{"compound": "Al3Cu3Ti2", "space_group": "Pmmm", "method": "DFT-r2SCAN", "mean atomic volume [Å³/atom]": 14.1}
{"compound": "Ac2HfMgO6", "space_group": "P21/c", "method": "DFT-r2SCAN", "mean atomic volume [Å³/atom]": 13.7}
{"compound": "La6NiTe2", "space_group": "P-62m", "method": "r2SCAN+rVV10", "mean atomic volume [Å³/atom]": 30.2}
{"compound": "PtCu", "space_group": "P-6m2", "method": "DFT-r2SCAN", "mean atomic volume [Å³/atom]": 13.7}
{"compound": "AlBa2Sn3", "space_group": "Cm", "method": "DFT-r2SCAN", "mean atomic volume [Å³/atom]": 34.4}
{"compound": "Sr2CoInO5", "space_group": "Cmc21", "method": "r2SCAN+U", "mean atomic volume [Å³/atom]": 13.6}
{"compound": "Cd6GeO8", "space_group": "Fm-3m", "method": "DFT-r2SCAN", "mean atomic volume [Å³/atom]": 13.2}
{"compound": "Ba2Ga3Ni4Sn", "space_group": "P-4m2", "method": "DFT-r2SCAN", "mean atomic volume [Å³/atom]": 19.9}
{"compound": "Co2Fe7Y3", "space_group": "R-3m", "method": "DFT-r2SCAN", "mean atomic volume [Å³/atom]": 15.6}
{"compound": "Cl2Mn2S", "space_group": "P-3m1", "method": "r2SCAN+rVV10", "mean atomic volume [Å³/atom]": 20.3}
{"compound": "Ag6F12Re", "space_group": "R-3", "method": "DFT-r2SCAN", "mean atomic volume [Å³/atom]": 15.4}
{"compound": "O12PbRb2U3", "space_group": "R-3m", "method": "DFT-r2SCAN", "mean atomic volume [Å³/atom]": 19.1}
{"compound": "Ca2PPd2", "space_group": "Immm", "method": "DFT-r2SCAN", "mean atomic volume [Å³/atom]": 20.0}
{"compound": "BaK6O4", "space_group": "P63mc", "method": "DFT-r2SCAN", "mean atomic volume [Å³/atom]": 21.9}
{"compound": "Cl8Na6Tl", "space_group": "Fm-3m", "method": "r2SCAN+rVV10", "mean atomic volume [Å³/atom]": 23.4}
{"compound": "La5PtZn4", "space_group": "P4/mmm", "method": "DFT-r2SCAN", "mean atomic volume [Å³/atom]": 26.1}
{"compound": "La5PSe4", "space_group": "I4/mmm", "method": "r2SCAN+rVV10", "mean atomic volume [Å³/atom]": 28.0}
{"compound": "Y6BiS4", "space_group": "Cmcm", "method": "DFT-r2SCAN", "mean atomic volume [Å³/atom]": 23.7}
{"compound": "RhPdAuSn", "space_group": "F-43m", "method": "DFT-r2SCAN", "mean atomic volume [Å³/atom]": 16.4}
{"compound": "hieratite (KSF)", "method": "DFT-r2SCAN", "mean atomic volume [Å³/atom]": 14.4, "lab value": "volume 14.99 Å³/atom (diffraction)"}
{"compound": "KPmTe4", "space_group": "P4/nbm", "method": "r2SCAN+rVV10", "mean atomic volume [Å³/atom]": 34.4}
{"compound": "TiNb2Mo3", "space_group": "Cmmm", "method": "DFT-r2SCAN", "mean atomic volume [Å³/atom]": 16.4}
{"compound": "As2Cs2SrYb", "space_group": "P-4m2", "method": "r2SCAN+rVV10", "mean atomic volume [Å³/atom]": 38.0}
{"compound": "In5La4Pd2", "space_group": "P2/m", "method": "DFT-r2SCAN", "mean atomic volume [Å³/atom]": 27.5}